DFT results

In experiments on AlTaO4 (C2/m) at ambient pressure, the volume is 11.73 Å³/atom (diffraction). Calculations on AlTaO4 (No. 115) (external pressure of 4.5 GPa) with PBE yield a volume of 9.7 Å³ per atom.
Calculations on LaIrP (No. 109) (-1.5% equibiaxial strain in (110)) with r²SCAN yield a density of states within about 0.2 eV of the Fermi level of 0.616 states/eV per atom, an energy relative to the unstrained cell of 6.613 meV/atom and a mean in-plane stress, positive in tension of -3.395 GPa.